{"formula": "Ti2Mo2CN", "sg": "Imm2", "case": "-1.5% biaxial strain in the (100) plane", "xc": "r2SCAN", "electronic density of states near the Fermi level (within about 0.2 eV) [states/eV per atom]": 0.869, "strain energy [meV atom⁻¹]": 6.389, "mean in-plane stress σ_∥ (positive = tensile) [GPa]": -4.183}
{"formula": "Ni2SbTi", "sg": "Fm-3m", "xc": "SevenNet-0 (machine-learned potential)", "mean atomic volume [Å3/atom]": 14.3}
{"formula": "MnGaSbS", "sg": "R3m", "xc": "HSE06", "remark": "not the ground state", "mean atomic volume [Å3/atom]": 26.1}
{"formula": "β-CCuNS", "sg": "P63mc", "experiment": "a = 3.85, c = 10.938 Å; CCuNS (phase not stated): density 2.8 g/cm³", "xc": "HSE06", "a [Å]": 3.888, "unit-cell parameter c [Å]": 10.94, "ρ [g/cm³]": 2.820, "mean NN distance [Å]": 1.476, "shortest C–neighbor distance in the first coordination shell [Å]": 1.161, "largest C–ligand distance in the first coordination shell [Å]": 1.161}
{"formula": "Li5O5Sb", "sg": "C2/m", "case": "on the lattice of Li5BiO5", "xc": "r²SCANh", "calculated minimum direct band gap [eV]": 4.584}
{"formula": "Br4CN2S3", "sg": "Pna21", "case": "at 1 GPa", "xc": "HISS", "remark": "doubtful", "directionally averaged hole effective mass (harmonic mean) [m0]": 2.189}
{"formula": "OV3", "sg": "I-42m", "xc": "PBEsol+DMFT", "largest persistent d-electron local moment in the paramagnet [μ_B]": 0.371, "maximum equal-time d-shell moment [μ_B]": 1.970, "quasiparticle mass enhancement": 1.375}
{"formula": "Pb3Se7Zn4", "sg": "Cm", "xc": "PBEsol", "mean atomic volume [Å3/atom]": 27.8}
{"formula": "Cu2MnS4Zr", "sg": "Fmm2", "xc": "HSE06", "calculated bandgap [eV]": 2.44}
{"formula": "Ga2CuAgO4", "sg": "P-6m2", "xc": "MACE-MPA-0 (machine-learned potential)", "modulus of rigidity (Hill average) [GPa]": 52.51, "E_Hill [GPa]": 139.3, "elastic stiffness c11 [GPa]": 203.9, "elastic stiffness c12 [GPa]": 75.05, "elastic stiffness c13 [GPa]": 74.80, "elastic stiffness c33 [GPa]": 394.6}
{"formula": "CoNi3Pt2Si6", "sg": "P4mm", "case": "-1% uniaxial strain along [110]", "xc": "r2SCAN", "a [Å]": 3.232, "unit-cell parameter c [Å]": 14.28, "ρ [g/cm³]": 8.838, "mean NN distance [Å]": 2.320, "shortest Co–neighbor distance in the first coordination shell [Å]": 2.224, "largest Co–ligand distance in the first coordination shell [Å]": 2.461}
{"formula": "Au3Pd3V2", "sg": "Fmmm", "xc": "r²SCAN+rVV10", "electronic density of states near the Fermi level (within about 0.2 eV) [states/eV per atom]": 0.568, "spin polarisation near the Fermi level [%]": 86.35, "largest atomic spin magnetic moment [μ_B]": 2.393}